Computed values

## RbGeBr3 (Pna21)
r2SCAN + SOC results
VB spin splitting: 0.00 meV
linear-in-k valence-band spin-splitting parameter: 0.10 eV Å
spin-splitting energy ΔE (CB): 21 meV
conduction band spin splitting parameter αc: 0.31 eV Å

## Ba2Mg4Ge3Bi (P-4m2, tetragonal)
DFT (r2SCAN) results
theoretical Eg^SOC: 0.00 eV

## BaMg(SO4)2 (R-3)
DFT (r2SCAN) results
bulk modulus B: 58 GPa

## LaAu4Al4 (P4_2/nmc, tetragonal)
DFT (r2SCAN) results
unscreened Drude plasma energy: 4.45 eV
minimum Drude plasma frequency over polarization directions: 3.52 eV
position of the lowest plasmon resonance: 12.62 eV
−Re(ε)/Im(ε) at a wavelength of 633 nm: 0.26
absorptance averaged over the solar spectrum in the opaque limit: 36 %
visible light transmittance of a 10 nm film: 22 %

## PdSb2O6 (P321, trigonal)
hybrid DFT (HSE06) results
theoretical Eg^dir: 0.32 eV

## Sc4Mg3In (I4/mmm)
DFT (r2SCAN) results
In quadrupolar coupling magnitude: 27.2 MHz
highest-frequency In NQR line: 4.53 MHz

## Ti3V3Ga2 (R32)
DFT (r2SCAN) results
bulk modulus B: 124 GPa

## Na2LiBiBr6 (R3)
r2SCAN+rVV10 results
atomic volume: 29.9 Å³ per atom

## Ag2CuSnS4 (I-4, tetragonal)
DFT (r2SCAN) results
theoretical VBM–CBM gap: 0.00 eV

## Sc6Pt5Ge (P2/m, monoclinic)
DFT (r2SCAN) results
ħω_p: 4.40 eV
root-mean-square Fermi velocity: 5.08 ×10⁵ m/s
electrical resistivity times electron MFP: 14.0 ×10⁻¹⁶ Ω m²
min. plasma freq.: 3.59 eV
highest plasma frequency ωp in any direction: 5.41 eV
ρλ product along the best axis: 10.0 ×10⁻¹⁶ Ω m²

## TiVSb (I4/mmm, tetragonal)
DFT (r2SCAN) results
CIELAB lightness L*: 75
a* value: -1
yellowness (b*): 8
CIE 1976 a,b chroma: 8

## AgAlTeS (I2_12_12_1, orthorhombic)
r2SCAN+rVV10 results
average Bader volume of Ag: 22.7 Å^3
average Bader volume of Al: 6.5 Å^3
average Bader volume of Te: 41.6 Å^3
average Bader volume of S: 30.1 Å^3

## Rb2LiVO4 (Cmc2_1, orthorhombic)
GW (G0W0 from r2SCAN) results
theoretical Eg^dir: 6.95 eV
quasiparticle residue at the top of the valence band: 0.76
Z(CBM): 0.76
theoretical Eg^SOC: 6.95 eV
theoretical smallest same-k valence-to-conduction gap with SOC: 6.95 eV
measured: band gap 3.8 eV (orthorhombic Cmc21, powder, UV-vis-NIR diffuse reflectance)

## Sc4FeIr3 (I4/mmm, tetragonal)
DFT (r2SCAN) results
shear elastic modulus: 73.1 GPa
Young's modulus: 189 GPa
transverse contraction ratio: 0.30
density: 10.2 g/cm³
bulk modulus of elasticity: 154 GPa
A^U: 0.04

## La5In (P-62m, hexagonal)
DFT (r2SCAN) results
average La Bader charge: 0.32 e
average In Bader charge: -1.58 e

## SrPt2Sb2 (C2/m, monoclinic)
DFT (r2SCAN) results
reflectance (λ = 450 nm): 40 %
reflectance (λ = 550 nm): 50 %
reflectance (λ = 633 nm): 52 %
reflectance (λ = 650 nm): 51 %

## Ca12P5N2 (C2/m, monoclinic)
r2SCAN+rVV10 results
average Ca Bader charge: 1.31 e
average P Bader charge: -2.32 e
average N Bader charge: -2.09 e

## MgGaAs (C2)
DFT (r2SCAN) results
elastic stiffness C46: 5.0 GPa

## elemental silicon (Pbam, orthorhombic)
r2SCAN shifted to the HSE06 gap results
a-axis refractive index at 589 nm: 4.08
index of refraction for b-polarized light (589 nm): 3.85
c-axis refractive index at 589 nm: 3.80
measured: Si (Fd-3m): refractive index 3.44 (bulk); Si (diamond, Fd-3m): refractive index 3.476 (at 1543 nm, reflectance from nonlinear interferometer visibility)

## CsYP2S7 (P21/c)
r2SCAN+rVV10 results
average Bader volume of Cs: 37.4 Å^3
average Bader volume of Y: 14.7 Å^3
average Bader volume of P: 10.0 Å^3
average Bader volume of S: 29.7 Å^3

## CrSe3 (P21/c)
r2SCAN+rVV10 results
average Bader volume of Cr: 10.5 Å^3
average Bader volume of Se: 26.1 Å^3

## Zr5NiRu4 (P4/mmm, tetragonal)
DFT (r2SCAN) results
DOS(EF): 0.31 per eV per atom

## BaLaGa (P4/nmm, tetragonal)
DFT (r2SCAN) results
ħω_p: 1.58 eV
root-mean-square Fermi velocity: 3.17 ×10⁵ m/s
electrical resistivity times electron MFP: 70.0 ×10⁻¹⁶ Ω m²
min. plasma freq.: 0.81 eV
highest plasma frequency ωp in any direction: 1.85 eV
ρλ product along the best axis: 53.2 ×10⁻¹⁶ Ω m²

## Sr2PdAu4Ga3 (P-4m2, tetragonal)
DFT (r2SCAN) results
interband part of Im ε(ω) at a photon energy of 0.5 eV: 91
interband part of Im ε(ω) at a photon energy of 0.75 eV: 44
interband part of Im ε(ω) at a photon energy of 1 eV: 27
interband part of Im ε(ω) at a photon energy of 1.25 eV: 22
interband part of Im ε(ω) at a photon energy of 1.5 eV: 19
interband part of Im ε(ω) at a photon energy of 2 eV: 14